Computed values

DFT-LDA predicts that CdMgSSe (R3m) (remark: without LO-TO splitting) has a highest optical phonon frequency at Γ of 348 cm⁻¹.

DFT (PBEsol) predicts that MgAlSi (P4/nmm) (remark: without LO-TO splitting) has a highest optical phonon frequency at Γ of 358 cm⁻¹.

DFT (PBEsol) gives LaCuOS (P4/nmm) (remark: without LO-TO splitting) a highest optical phonon frequency at Γ of 464 cm⁻¹.

DFT (PBE) gives ordered Rb0.5Na1.5O (P6/mmm) (remark: without LO-TO splitting) a highest optical phonon frequency at Γ of 278 cm⁻¹.

r2SCAN meta-GGA gives Cd3Se2Te (Cmc21) (-3.6% [100] uniaxial strain, lateral dimensions fixed) (remark: without LO-TO splitting) a highest optical phonon frequency at Γ of 196 cm⁻¹.

PET-OMAD-S (machine-learned potential) predicts that TiSiC2 (P63mc) (+2% biaxial strain in the (0001) plane, other dimensions held) (remark: without LO-TO splitting) has a highest optical phonon frequency at Γ of 752 cm⁻¹.

PET-OMat-S+D3(BJ) (machine-learned potential) predicts that In2S3 (R-3m) (+1.5% biaxial strain in the (0001) plane) (remark: without LO-TO splitting) has a highest optical phonon frequency at Γ of 279 cm⁻¹. As measured, unstrained In2S3 (beta, I41/amd) has a highest zone-centre phonon of 368 cm⁻¹ (300 K, Raman).

PET-OMat-S (machine-learned potential) gives Na3ZnCl5 (I4/mcm) (remark: without LO-TO splitting) a highest optical phonon frequency at Γ of 310 cm⁻¹.